Calculated properties

At the HSE06 level, a slab cut parallel to the (100) plane of KMnF3 (potassium trifluoromanganate) (thickness of about 9 Å, with substitution of the outermost F by Cl) shows a calculated bandgap of 4.1 eV.

As measured, bulk SrLi2GeS4 (I-42m) has a band gap of 3.75 eV (powder, optical absorption edge). According to SOGGA, a (100)-oriented SrLi2GeS4 surface (I-42m) (t_film = 16.3 Å) has a calculated bandgap of 2.2 eV.

According to HSEsol, InTi2 (Cmcm) has a calculated bandgap of 0.0 eV.

According to PBEsol, a (10-10)-oriented In3Au2PtY3 surface (P-62m) (t_film = 13.3 Å) has a calculated bandgap of 0.0 eV.

At the HSE06 level, Sn3Co2RuSc3 (P-62m) shows a calculated bandgap of 0.0 eV.

When bulk BiPd2 (phase not stated) is measured, the band gap is 0 eV (a metal, no gap). At the HSE06 level, a (10-10)-oriented BiPd2 surface (P-62m) (t_film = 20.0 Å) shows a calculated bandgap of 0.0 eV.

According to HSE06, a (001)-oriented NaCl-type neodymium monophosphide surface (t_film = 5.8 Å) has a calculated bandgap of 0.3 eV.

At the HSE06 level, a (100)-oriented BaSiTe3 surface (P-1) (t_film = 22.6 Å) shows a calculated bandgap of 1.8 eV.

According to HSE06, the (110) surface of Nb2WMo (Fm-3m) (9.0 Å film) has a calculated bandgap of 0.0 eV.

According to HSE06, a (11-20)-oriented NbTi3C2N2 surface (R3m) (t_film = 4.6 Å) has a calculated bandgap of 0.0 eV.

According to r2SCAN, a (11-20)-oriented Ga2Au2HfLa surface (P-6m2) (t_film = 4.4 Å) has a calculated bandgap of 0.0 eV.

In experiments on In0.5Ga0.5N (alloy, wurtzite, P63mc), the band gap is 1.75 eV (film, 295 K, optical absorption). According to r2SCAN+SOC, a (010)-oriented ordered In0.5Ga0.5N surface (Pmc21) (t_film = 11.6 Å) has a calculated bandgap of 0.8 eV.

At the WC level, a slab cut parallel to the (001) plane of GaNbF6 (ca. 13 Å thick, in the ordered crystal's own setting, outermost F sites occupied by Br) shows a calculated bandgap of 2.9 eV.

According to HSEsol, a (001)-oriented AlCsSe2 surface (C2/c) (t_film = 16.6 Å) has a calculated bandgap of 3.4 eV.

According to BEEF-vdW, Hf2MgC (R3m) has a calculated bandgap of 0.0 eV.

At the HISS level, a (001)-oriented Ru12W surface (Im-3) (t_film = 7.1 Å) shows a calculated bandgap of 0.0 eV.

According to r2SCAN, Li4ZnCdGe2S8 (Amm2) has a calculated bandgap of 2.7 eV.

At the GW (G0W0@r2SCAN) level, MgAuInTe3 (P1) shows a calculated bandgap of 0.6 eV.

According to HISS, TbSeO3Cl (Pnma) has a calculated bandgap of 6.6 eV.

According to PBEsol, the (100) surface of HfCuSiAs (P4/nmm) (3.6 Å film) has a calculated bandgap of 0.0 eV.

At the HSE06+D3(BJ) level, Ti6SiC2F6 (P-31m) shows a calculated bandgap of 0.3 eV.

According to HSEsol, Rh8V (I4/mmm) has a calculated bandgap of 0.0 eV.

At the HSE06+D3 level, ScTeCl (Pmmn) shows a calculated bandgap of 1.2 eV.

Experimentally, bulk MgF2 (P42/mnm) has a band gap of 12.4 eV (reflectance). At the HSE06 level, a (100)-oriented tetragonal magnesium difluoride surface (t_film = 13.9 Å) shows a calculated bandgap of 8.8 eV.

According to HISS+SOC, the (11-20) surface of MgScCu2Ga2 (P-3m1) (8.5 Å film) has a calculated bandgap of 0.0 eV.

At the rVV10 level, AgP2F12 (P-1) shows a calculated bandgap of 0.0 eV.

According to HSE06, AlCo4W (P-3m1) has a calculated bandgap of 0.0 eV.

According to HSE06, the (001) surface of LaPt2Zn4 (P42/mnm) (10.5 Å film) has a calculated bandgap of 0.0 eV.

According to SOGGA11, Mo2VTaS6Se2 (Pm) has a calculated bandgap of 0.0 eV.

At the PBEsol+DMFT level, a (0001)-oriented InFe3 surface (P63/mmc) (t_film = 8.4 Å) shows a calculated bandgap of 0.0 eV.

At the r2SCAN+D3(BJ) level, a 2D sheet of PtHf2Se3Te3 (Cm) (1-layer) (remark: doubtful: the cells may differ in a second way, such as a distortion that only some of them made, so their differences needn't come from the stated change) shows a calculated bandgap of 0.6 eV.

According to HSEsol, the (100) surface of LiMgBN2 (I-4m2) (11.3 Å film) has a calculated bandgap of 3.6 eV.